Calculated properties

At the PBEsol level, monoclinic FeOsP2 (P2_1/m) shows an atomic volume of 12.3 Å^3/atom.

At the MACE-MPA-0 (machine-learned potential) level, rhombohedral CoBaS2O8 (R-3) shows an atomic volume of 13.4 Å^3/atom.

At the PET-OMAD-S+D3(BJ) (machine-learned potential) level, triclinic C6H12S2 (P-1) (remark: doubtful: it relaxed to a cell whose proportions differ from the given one's by over 8%) shows an atomic volume of 9.4 Å^3/atom.

At the r2SCAN level, tetragonal Ga3CoTi4 (P4/mmm) shows an atomic volume of 14.8 Å^3/atom.

At the r2SCAN level, orthorhombic AlGa3P3As (Pmm2) shows an atomic volume of 20.9 Å^3/atom.

According to PBEsol, AlTi (C2/m) has an atomic volume of 17.6 Å^3/atom.

According to r2SCAN+D3(BJ), triclinic C9H6FeO8 (P-1) (0.5 GPa) has an atomic volume of 11.0 Å^3/atom. In the lab, C9H6FeO8 (P-1) at ambient pressure shows a volume of 11.81 Å³/atom (100 K, diffraction).

At the vdW-DF-C09 level, monoclinic HgPbBaO2Br2 (Cm) shows an atomic volume of 24.2 Å^3/atom.

At the PBEsol level, orthorhombic Mg10SeSTe8 (C222) shows an atomic volume of 31.3 Å^3/atom.

According to r2SCAN, tetragonal VZrHf2O8 (P-42m) has an atomic volume of 10.7 Å^3/atom.

According to PBEsol, rhombohedral V3HfC3Si (R3m) has an atomic volume of 11.0 Å^3/atom.

At the rev-vdW-DF2 level, monoclinic In4N2PSb (Cm) shows an atomic volume of 23.1 Å^3/atom.